DFT results

Crystal & Symmetry & Case & experiment & Theory & Remark & Result \\
\hline
CrLi2NaO4 & I-42m & - & - & PET-OMat-S (machine-learned potential) & - & shear modulus (Hill average) 25.58 GPa; Young's modulus (Hill average) 66.30 GPa; elastic constant C11 107.6 GPa; elastic constant C12 40.44 GPa; elastic constant C13 47.22 GPa; elastic constant C33 49.06 GPa \\
NiPt3La4 & Pmm2 & substitutional Au impurity at the Ni site (AuNi), 1-in-4 replacement & - & HSE12s & doubtful: the average over energy may be far from the value at the Fermi level itself, and can even change the other way & density of states within about 0.4 eV of the Fermi level 0.661 states/eV per atom \\
Sc3Ru2Cu & P4/mmm & (110) surface, 9.1 Å film & - & r²SCAN & - & surface energy 1.88 J/m² \\
platinum monoboride & P-3m1 & (11-20) slab, 7.7-Å-thick slab & - & PBEsol & - & surface energy 2.10 J/m² \\
NiCoTa & I4mm & - & - & PET-OMat-S (machine-learned potential) & - & elastic constant C44 71.63 GPa; Poisson's ratio (Hill average) 0.373 \\
ZrAu2Al & Fm-3m & - & - & r2SCAN+SOC & - & volume 18.0 Å³ per atom \\
Pb4Cd2Se3Te3 & Cm & Ga substituting for Pb (site 2 of 4), 1 in 12 & - & r2SCAN+SOC & doubtful: it includes the strain energy of another functional's geometry & substitution energy 0.67 eV \\
RhTeCl & C2/m & nanosheet, layer count 1 & - & rVV10 & - & ionization potential 5.61 eV \\
HfTaN & P4/nmm & (100) surface, 4.9 Å film & - & PBEsol & - & work function 3.40 eV \\
L12 Ru3Nb & Pm-3m & substitutional As impurity at the Nb site (AsNb), 1-in-8 replacement & - & r2SCAN+SOC & - & density of states within about 0.4 eV of the Fermi level 1.042 states/eV per atom \\
Pb5Mg2Se7 & P-1 & - & - & HSE06 & - & calculated widest gap near the Fermi level 1.057 eV; calculated gap between filled and empty levels 1.057 eV \\
selenium dioxide & Pmc21 & - & SeO2 (P42/mbc): refractive index = 1.76 (at 589 nm) & mTASK & - & onset of strong absorption (10 per μm) 5.410 eV; reflectance at 589 nm 9.408 %; refractive index at 589 nm 1.885; extinction coefficient at 589 nm 0.000; refractive index at 193 nm 2.239; extinction coefficient at 193 nm 0.934 \\
Ti3Pt2NiSi3 & Imm2 & neutral Ti-on-Pt antisite, 36-atom cell, from the pure elements & - & HSE06 & doubtful: it includes the strain energy of another functional's geometry & formation energy 4.96 eV \\
GaPtU & P-62m & - & saturation moment per atom = 0.4 μB (Fe2P type, polycrystal, 4.2 K, spontaneous moment) & HSE06 & - & net magnetic moment 0.81 μB per atom \\
Au2GdSi2 & I4/mmm & - & volume = 18.30 Å³/atom (diffraction) & PBEsol & - & volume 18.2 Å³ per atom \\
La3ZnO6 & Cmc21 & neutral Zn-on-La antisite (site 1 of 2), 40-atom cell & - & r²SCAN & - & mean outward shift of the defect site's first shell of neighbours -0.132 Å; largest shift of a host atom 0.423 Å \\
VCrB2 & Amm2 & neutral B vacancy (site 2 of 2), 28-atom cell & - & r²SCAN & - & density of states within about 0.4 eV of the Fermi level 0.451 states/eV per atom \\
Ti2CrTa3C6 & P-1 & - & - & r²SCAN & - & density of states within about 0.4 eV of the Fermi level 0.266 states/eV per atom; spin polarisation near the Fermi level 2.11 %; largest spin moment on one atom 2.299 μB \\
InAgMgSe2S & Cm & - & - & r²SCAN & - & volume 26.2 Å³ per atom \\
NiInSb & F-43m & (110) slab, 6.6-Å-thick slab & - & r²SCAN & - & density of states within about 0.2 eV of the Fermi level 0.580 states/eV per atom \\
Mo9Ta3W4 & Pm-3m & - & - & PET-OMat-S (machine-learned potential) & - & transverse speed of sound in a polycrystal 2.853 km/s; elastic Debye temperature 374.9 K \\
BaAu & Pnma & (100) surface, 8.3 Å film & - & HSE06 & - & calculated band gap 0.00 eV \\
Pt3Sc2Ca & P4/mmm & substitutional Ni impurity at the Pt site (NiPt) (14-fold site), 1-in-12 replacement & - & PBEsol & - & density of states within about 0.4 eV of the Fermi level 0.511 states/eV per atom \\
NiCoIn2Sb2 & - & slab model of the (11-20) surface, approximately 9 Å thick, {110} in cubic notation, with gold replacing the outermost cobalt & - & PBEsol & doubtful & work function 4.35 eV \\
Ca3PdGa3Ge2 & P31m & neutral Ge-on-Pd antisite, 54-atom cell, from the pure elements & - & r2SCAN+D3(BJ)-ATM & doubtful: it includes the strain energy of another functional's geometry & formation energy 0.84 eV \\
Ta2Zr & P63/mmc & substitutional Hf impurity at the Ta site (HfTa) (6-fold site), 1-in-24 replacement & - & HSE06 & - & density of states within about 0.4 eV of the Fermi level 1.312 states/eV per atom \\
Ta5W4Ru & P4/mmm & (110) surface, 4.5 Å film & - & HSE06 & - & calculated band gap 0.00 eV \\
Mo3VNb & Cmcm & (001) slab, 8.8-Å-thick slab & - & r2SCAN+rVV10 & - & density of states within about 0.2 eV of the Fermi level 0.709 states/eV per atom \\
Pb2RuKO6 & P21/c & - & - & MACE-MPA-0 (machine-learned potential) & doubtful & lowest optical phonon at the zone centre (negative if imaginary) -25.76 cm⁻¹ \\
Pd2ZnIn & Fm-3m & neutral Pd vacancy, 32-atom cell & - & M06-SX & - & density of states within about 0.4 eV of the Fermi level 0.222 states/eV per atom \\
GaPd2Sc2 & Immm & (100) slab, 8.5-Å-thick slab & - & r2SCAN+SOC & - & calculated band gap 0.00 eV \\
Mg2Pt5Sb & Pbam & neutral Mg-on-Sb antisite, 32-atom cell, from the pure elements & - & PBEsol & - & formation energy -1.04 eV \\